r2SCANh gives blue vitriol (CuSO4·5H2O) a cell volume per atom of 8.5 Å^3/atom. Experiment gives it a volume of 8.72 Å³/atom (diffraction). DFT-r2SCAN gives skutterudite P12PrRu4 a cell volume per atom of 15.5 Å^3/atom. vdW-DF3-opt2 predicts that hexagonal PbPt has a cell volume per atom of 22.6 Å^3/atom. In the lab, PbPt (P63/mmc) shows a volume of 21.49 Å³/atom (diffraction). revPBE+D3 gives Bi2MoO6 in P21/c, no. 14 (remark: D3 may have made this false) a cell volume per atom of 15.1 Å^3/atom. When Bi2MoO6 (Pca21) is measured, the volume is 13.64 Å³/atom (diffraction). MACE-MPA-0 (a learned potential that was trained on PBE), at its own relaxed structure and not DFT's predicts that cubic Laves phase Rh2Y has a cell volume per atom of 18.2 Å^3/atom. Experimentally, it has a volume of 17.29 Å³/atom (diffraction). r2SCAN0 gives alpha-copper indium diselenide a cell volume per atom of 24.4 Å^3/atom. Experiment gives CuInSe2 (I-42d) a volume of 24.29 Å³/atom (diffraction). BEEF-vdW gives Ag3Ba4Ge20 in Pm-3n, no. 223 a cell volume per atom of 25.4 Å^3/atom. Measurements on it find a volume of 23.59 Å³/atom (diffraction). revPBE+D3 predicts that D023 zirconium trialuminide in I4/mmm, no. 139 has a cell volume per atom of 16.5 Å^3/atom. Experimentally, it has a volume of 17.26 Å³/atom (diffraction). DFT-PBE gives cubic barium fluoride in Fm-3m, no. 225 a cell volume per atom of 20.3 Å^3/atom. When it is measured, the volume is 19.86 Å³/atom (diffraction). HSE06+D3 predicts that calcium silicon nitride in Pbca, no. 61 has a cell volume per atom of 11.7 Å^3/atom. As measured, it has a volume of 12.11 Å³/atom (150 K, diffraction). r2SCAN0 gives rhombohedral tetracesium lead hexabromide a cell volume per atom of 43.5 Å^3/atom. Experiment gives Cs4PbBr6 (R-3c) a volume of 42.74 Å³/atom (293 K, diffraction). MACE-MPA-0 (a learned potential that was trained on PBE), at its own relaxed structure and not DFT's gives β-Ge3N4 in P63/m a cell volume per atom of 12.7 Å^3/atom. vdW-DF3-opt2 gives Ba2GdInTe5 in Cmc21 a cell volume per atom of 35.9 Å^3/atom. In experiments on it, the volume is 35.32 Å³/atom (153 K, diffraction). DFT-r2SCAN gives tin niobate in C2/c, no. 15 a cell volume per atom of 13.0 Å^3/atom. Experiment gives it a volume of 12.87 Å³/atom (diffraction). B3LYP gives δ-AsNaSe2 a cell volume per atom of 29.5 Å^3/atom. When it is measured, the volume is 26.13 Å³/atom (diffraction). DFT-HSE06 predicts that corundum-type Mg4O9Ta2 has a cell volume per atom of 10.8 Å^3/atom. When it is measured, the volume is 10.82 Å³/atom (diffraction).